DFT results

## Hf3Se5Te, freestanding sheet, uniaxial strain ε_xx = -0.8%, x ∥ shortest lattice vector
HSE06@PBE results
calculated band-gap energy: 1.12 eV

## palmierite-type Ba3Nb2O8 (R-3m, rhombohedral)
DFT-PBEsol results
a-axis lattice constant: 6.017 Å
c: 21.28 Å
ρ_calc: 5.419 g/cc
average nearest-neighbor distance: 2.025 Å
shortest O nearest-neighbour distance: 1.835 Å
maximum first-shell O–neighbour separation r_max: 1.851 Å
measured: a = 6.048, c = 21.289 Å (diffraction)

## ThVB4 (Cmmm, orthorhombic)
PET-MAD-S 1.6 (machine-learned potential) results
shear modulus (VRH average): 160.3 GPa
Young's modulus (Voigt–Reuss–Hill average): 372.2 GPa
ν_H: 0.161
longitudinal wave speed c_L in a polycrystal: 6.874 km s⁻¹
speed of sound (shear waves, polycrystal): 4.370 km s⁻¹
Debye temperature from elastic constants: 648.0 K

## BaAl2RuO6 (R32, rhombohedral)
MACE-MPA-0 (machine-learned potential) results
remark: without LO-TO splitting
top zone-centre optical mode: 777 cm^-1

## hexagonal close-packed Zr
DFT-PBE results
basal-plane ρλ: 16.11 10⁻¹⁶ Ω m²
ρλ along the c-axis: 10.30 10⁻¹⁶ Ω m²
ν_H: 0.339
longitudinal wave speed c_L in a polycrystal: 4.636 km s⁻¹
speed of sound (shear waves, polycrystal): 2.290 km s⁻¹
Debye temperature from elastic constants: 268.1 K
measured: Poisson's ratio 0.33 (α, hcp, polycrystal), longitudinal speed of sound 4650 m/s (hexagonal, 298 K), transverse speed of sound 2250 m/s (hexagonal, 298 K), Debye temperature 291 K (α (hcp))

## cubic perovskite BaTiO3, +3.6% [110]/[001] shear strain
CHGNet 0.3.0 (machine-learned potential) results
strain energy: 4.977 meV atom⁻¹
shear stress τ: 3.400 GPa

## B2 IrAl (Pm-3m, cubic)
AM05 results
atomic volume: 13.3 Å³ per atom

## LaIn2N3 (P-3m1, trigonal), P-3m1 atomic arrangement with 17% mixed pairs
DFT (LDA) results
remark: doubtful: it includes the strain energy of another functional's geometry
total energy with respect to the P-3m1 configuration with 33% unlike-atom pairs: 38.01 meV atom⁻¹

## IrSb3 (Im-3), -1.6% uniaxial strain along [111]
DFT-PBEsol results
atomic volume: 24.8 Å³ per atom
measured: unstrained IrSb3 (Im-3): volume 24.73 Å³/atom (diffraction)

## FeRu (Pm-3m)
MACE-MPA-0 (machine-learned potential) results
formation energy: 0.15 eV per atom

## C5Si (P3m1, trigonal)
DFT-HSE06 results
calculated band-gap energy: 2.65 eV

## Ni (I4/mmm, tetragonal)
DFT-PBE results
magnetic moment: 0.00 μB/atom
measured: Ni (Fm-3m): saturation moment per atom 0.606 μB (extrapolated to 0 K)

## GeAs2S2Te2 (R3m, rhombohedral)
rVV10 results
formation energy: -0.13 eV per atom

## Ti2V2Si3Pd (Pmmm, orthorhombic)
DFT-PBEsol results
density of states within about 0.2 eV of the Fermi energy: 0.805 states/eV per atom

## SnGeSe4 (C2, monoclinic)
PBE+D3(BJ) results
remark: doubtful
density of states within about 0.4 eV of the Fermi energy: 0.238 states/eV per atom

## BiNbSe4, freestanding sheet, -0.75% in-plane uniaxial strain perpendicular to the shortest lattice vector
SevenNet-l3i5 (machine-learned potential) results
strain energy: 0.286 meV atom⁻¹
σ_2D (uniaxial, tensile positive): -0.269 N/m

## NaNbN2 (R-3m, rhombohedral), uniaxial [1-100] strain of +2%
optB88-vdW results
atomic volume: 12.3 Å³ per atom

## Ba2CuWO6 (Fm-3m, cubic)
DFT (LDA) results
magnetic moment: 0.00 μB/atom

## La3Pb7 (Cmmm)
DFT-PBEsol results
atomic volume: 29.5 Å³ per atom

## hcp Au (P63/mmc)
PET-OMat-S (machine-learned potential) results
atomic volume: 18.0 Å³ per atom
measured: volume 17.77 Å³/atom (diffraction)

## SrCo2O3 (Cmmm, orthorhombic), +0.8% equibiaxial strain in (010)
CHGNet 0.3.0 (machine-learned potential) results
remark: doubtful: it relaxed to a cell whose proportions differ from the given one's by over 8%
atomic volume: 14.0 Å³ per atom

## Ni2SeTe (P-3m1, trigonal)
PET-OMat-S (machine-learned potential) results
remark: without LO-TO splitting
top zone-centre optical mode: 224 cm^-1

## Sn2NbTiO6 (I4mm), +1.5% biaxial strain in the (001) plane
DFT-PBEsol results
density of states within about 0.2 eV of the Fermi energy: 0.291 states/eV per atom
strain energy: 3.288 meV atom⁻¹
average in-plane stress (tensile positive): 2.770 GPa

## WMoSSe3 (P3m1, trigonal)
DFT-HSE06 results
calculated min. direct gap: 2.007 eV